DFT results

When Bi replacing Nb in D022 niobium trialuminide (1 in 9) is calculated with PBEsol, the substitutional energy is 5.34 eV.
We ran LDA on the neutral H interstitial in CrAl8 (space group I4/mmm) (27-atom cell, Cr-rich) (remark: doubtful: it includes the strain energy of another functional's geometry) and found that its ΔE_f is 0.38 eV.
We ran HSE06 on R-niobium pentoxide (010) (9.6 Å film) and found that its average nearest-neighbor distance ⟨d_NN⟩ is 1.836 Å, its distance between the top and bottom atomic planes of the slab is 8.480 Å and its minimum distance between any two atoms is 1.749 Å.
When Pt replacing Ru in Nb4VRu (space group P4/mmm) (1 in 4) is calculated with PET-MAD-S 1.6 (machine-learned potential), the substitutional energy is -0.29 eV.
We ran LDA on Ti4SbN2S (space group P-6m2) and found that its electronic density of states near the Fermi level (within about 0.4 eV) is 0.494 states/eV per atom.
We ran r²SCAN on Hf4NbC5 (space group I4/m) and found that its cell volume per atom is 12.2 Å^3/atom.
We ran PBEsol on Bi replacing Ge in Cu2ZnGeS2Te2 (space group Fmm2) (1 in 4) and found that its electronic density of states near the Fermi level (within about 0.4 eV) is 0.268 states/eV per atom.
When SrPo (Fm-3m) is measured, the volume is 39.23 Å³/atom (diffraction). We ran PBEsol on rock-salt strontium polonide and found that its cell volume per atom is 38.6 Å^3/atom.
When Cu replacing Ta in β-TaNO (space group P21/c) (1 in 8) is calculated with r²SCAN, the lattice parameter a is 4.991 Å, the lattice parameter b is 4.982 Å, the unit-cell parameter c is 5.197 Å, the average bond length at the dopant site (7 nearest neighbors) is 2.119 Å and the relative variation of the volume per atom is -0.193 %.
Measurements on undoped Mg2SiO4 (forsterite, olivine, Pnma) find a band gap of 8.8 eV (approximate). We ran r2SCAN+rVV10 on Cu replacing Si in magnesium orthosilicate (space group Cmc21) (1 in 6) and found that its calculated largest spacing between adjacent energy levels near the Fermi level is 4.555 eV and its calculated ε(lowest unoccupied) − ε(highest occupied) is 0.521 eV.
When Mn2GeBr6 (space group C2/m) is calculated with rMS-RPBEl, the net magnetic moment μ is 1.11 μB per atom.
When YLuInSc3Pd6 (space group Imm2) is calculated with HSE06, the electronic density of states near the Fermi level (within about 0.4 eV) is 0.458 states/eV per atom.
When a neutral Mo vacancy in Mg3MoO6 (space group R3) (70-atom cell) is calculated with OFR2, the net magnetic moment of the simulation cell (spin only) is 6 Bohr magnetons and the max. atomic spin moment m_s is 0.702 Bohr magnetons.
We ran LDA on Na substituting for Nb in Nb3Te4 (space group P63/m) (1 in 18) and found that its electronic density of states near the Fermi level (within about 0.4 eV) is 0.469 states/eV per atom.
We ran optB88-vdW on CaNi2Pd2Ga6 (space group Amm2) (remark: doubtful: it includes the strain energy of another functional's geometry) and found that its enthalpy of mixing ΔH_mix from the P-6m2 end members CaPd4Ga6 and CaNi4Ga6 is -2.819 meV per atom.
We ran HISS on Ta3IrRh2 (101) (space group P4/mmm) (11.0 Å film) and found that its calculated E_g is 0.00 eV.